Computed values

Task: estimate the revTPSS result for a neutral Zr vacancy in HfZrTiN3 [P3m1] (24-atom cell, from the pure elements) (remark: doubtful: it includes the strain energy of another functional's geometry).
Answer: formation energy E<sub>f</sub> 3.2 eV

Task: estimate the r2SCAN result for a neutral interstitial C atom (C<sub>i</sub>) in EuGe2-type CaSi<sub>2</sub> [P-3m1] (27-atom supercell).
Answer: DOS near E<sub>F</sub> (about ±0.4 eV) 0.175 states/eV per atom

Q: What does PBE give for a neutral Al vacancy in B2AlAsSb2 [P3m1] (24-atom cell, from the pure elements) (remark: doubtful: it includes the strain energy of another functional's geometry)?
A: The formation energy E<sub>f</sub> is 1.5 eV.

Task: estimate the r2SCAN result for substitutional Hg on the Al site (HgAl) in rock-salt AlAs [Fm-3m] (1/16 substitution).
Answer: DOS near E<sub>F</sub> (about ±0.4 eV) 0.355 states/eV per atom

Q: What does PBEsol give for a neutral In vacancy (VIn) in hexagonal InAlO<sub>3</sub> [P6<sub>3</sub>/mmc] (30-atom supercell)?
A: The total magnetization of the cell is 2.999 μB and the maximum atom-resolved spin moment is 0.284 μB.

Task: estimate the r2SCAN+D3(BJ) result for A7 Sb (remark: doubtful).
Answer: DOS near E<sub>F</sub> (about ±0.2 eV) 0.086 states/eV per atom

Task: estimate the AM05 result for the (010) surface plane of FeB-type ZrGe (t<sub>film</sub> = 7.9 Å).
Answer: DOS near E<sub>F</sub> (about ±0.2 eV) 0.521 states/eV per atom

Q: What does vdW-DF-cx give for rhombohedral PbCdSSe [R3m]?
A: The computed minimum direct energy gap is 0.986 eV.

Task: estimate the SevenNet-l3i5 (machine-learned potential) result for the (010) surface plane of orthorhombic W<sub>2</sub>MoGe<sub>2</sub>Si<sub>4</sub> [Imm2] (t<sub>film</sub> = 4.9 Å).
Answer: surface energy per unit area 2.0 J/m2

Q: What does PBEsol give for cubic ZrNi<sub>4</sub>Zn [F-43m]?
A: The lattice constant a is 6.681 Å.
Measurements on ZrNi4Zn (F-43m) find a = 6.792 Å (powder, X-ray diffraction).

Task: estimate the LDA result for the (100) surface plane of orthorhombic ordered In<sub>0.5</sub>Ga<sub>0.5</sub>S<sub>0.5</sub>Te<sub>0.5</sub> [Pmn2<sub>1</sub>] (t<sub>film</sub> = 8.2 Å).
Answer: computed bandgap energy 0.5 eV

Task: estimate the PET-MAD-S 1.6 (machine-learned potential) result for tetragonal AgAu<sub>11</sub>In<sub>2</sub>Sn<sub>2</sub> [I4/mmm] (remark: doubtful: the cell and its end members may not have kept one structure).
Answer: ΔH<sub>mix</sub> relative to Ag<sub>6</sub>InSn (P4/mmm) and Au<sub>6</sub>InSn (P4/mmm) -6.309 meV per atom

Q: What does SevenNet-0 (machine-learned potential) give for Te substituting for S in 1T-VS2 [P-3m1] (1 in 18) (remark: doubtful: it includes the strain energy of another functional's geometry)?
A: The ΔE<sub>sub</sub> is 0.2 eV.

Q: What does PBEsol give for CsZnBr3 [P63/mmc] (remark: doubtful)?
A: The reciprocal of the direction-averaged inverse hole effective mass is 1.032 m_e.

Task: estimate the MACE-MPA-0 (machine-learned potential) result for a neutral Al vacancy (VAl) in rhombohedral ScAlO<sub>3</sub> [R-3] (40-atom supercell, referenced to the pure elements).
Answer: formation energy E<sub>f</sub> 11.3 eV

Q: What does LDA give for a two-dimensional structure of rhombohedral InSbTe<sub>3</sub> [R3m] (layer count 3) (remark: doubtful)?
A: The work function Φ is 4.8 eV.